Computed values

With r2SCANh, we obtain for RbPbSbCl₆ (P312) (under an applied pressure of 0.5 GPa) a calculated band gap of 3.85 eV.
Calculations on β-TeO₃ (under biaxial strain of -1% in the (0001) plane) with SOGGA11-X yield a calculated band gap of 5.20 eV. Experiment gives unstrained TeO3 (R-3c) a band gap of 3.1 eV (reanalysis of a published diffuse reflectance spectrum).
With hybrid DFT (HSE06), we obtain for ScNiRh₂B₂ (Cccm) a calculated band gap of 0.00 eV.
Calculations on IrAsTe (P2₁3) with DFT (r2SCAN) yield a calculated band gap of 1.10 eV.
With DSH, we obtain for HfPbO4 (Cmmm) a calculated band gap of 3.19 eV.
Calculations on Al₂BiSbTe₄ (P2/m) with hybrid DFT (HSE06) yield a calculated band gap of 0.00 eV.
Calculations on ZrTi (P4/mmm) with DFT-PBEsol yield a calculated band gap of 0.00 eV.
Calculations on Ta₂Mo₂CN₃ (Pmm2) with hybrid DFT (HSE06) yield a calculated band gap of 0.00 eV.
With optB86b-vdW, we obtain for Ag2CdSiS4 (Pmn21) (+3.6% shear strain between [010] and [100]) a calculated band gap of 1.01 eV. Experimentally, unstrained Ag2CdSiS4 (Pmn21) has a band gap of 2.56 eV (powder, diffuse reflectance).
With HISS, we obtain for YSF (Pnma) a calculated band gap of 4.74 eV.
Calculations on Na2HgTe2 (P21/m) (on the lattice of In2HgTe2) with hybrid DFT (HSE06) yield a calculated band gap of 0.00 eV.
Calculations on Ca₂PdPtGa₄Sn₂ (Amm2) with DFT-PBEsol yield a calculated band gap of 0.00 eV.